DFT results

[CHGNet 0.3.0 (machine-learned potential)] monoclinic CdZn2O3 (space group Cm), uniaxial strain ε = +1.5% along [100]: atomic volume = 13.9 Å3/atom
[PET-OMAD-S (machine-learned potential)] monoclinic Ca2YInTe5 (space group P21): atomic volume = 31.0 Å3/atom
[LDA] CLYC (CLYC), 1.5 GPa: atomic volume = 24.9 Å3/atom [observed: Cs2LiYCl6 (Fm-3m) at ambient pressure: volume 28.82 Å³/atom (diffraction)]
[PBEsol] TaNbBi2 (space group Imm2): atomic volume = 22.7 Å3/atom
[CHGNet 0.3.0 (machine-learned potential)] half-Heusler LuPtBi (space group F-43m): atomic volume = 24.8 Å3/atom
[PBE] HfSi3O8 (space group C2): atomic volume = 18.3 Å3/atom
[GFN1-xTB (tight binding)] fluorite-type cobalt disilicide, uniaxial strain ε = +1.5% along [110]: atomic volume = 13.7 Å3/atom [observed: unstrained CoSi2 (Fm-3m): volume 12.87 Å³/atom (diffraction)]
[r2SCAN] orthorhombic GaAl2N3 (space group C222), 5 GPa: atomic volume = 10.5 Å3/atom
[LDA] ScYN2 (space group R-3m): atomic volume = 12.5 Å3/atom
[PBE] orthorhombic TiAl2 (space group Cmmm): atomic volume = 16.0 Å3/atom [observed: volume 16.09 Å³/atom (diffraction)]
[PET-MAD-S 1.6+D3(BJ) (machine-learned potential)] cubic Li2CuSb (space group F-43m): atomic volume = 15.0 Å3/atom
[PBEsol] Ruddlesden–Popper Na2La2Ti3O10, 4 GPa: atomic volume = 11.9 Å3/atom [observed: Na2La2Ti3O10 (I4/mmm) at ambient pressure: volume 12.36 Å³/atom (diffraction)]
[LDA] ceria (cerium dioxide): atomic volume = 12.9 Å3/atom [observed: volume 13.18 Å³/atom (298 K, diffraction)]
[PBEsol] tetragonal KBiHf2O6 (space group I-42m): atomic volume = 13.3 Å3/atom
[LDA] cubic cesium arsenide (Cs3As) (space group Fm-3m), 2 GPa: atomic volume = 34.6 Å3/atom [observed: Cs3As (P63cm) at ambient pressure: volume 46.77 Å³/atom (293 K, diffraction)]
[PBE] Nb2S5 (space group Pbam): atomic volume = 28.3 Å3/atom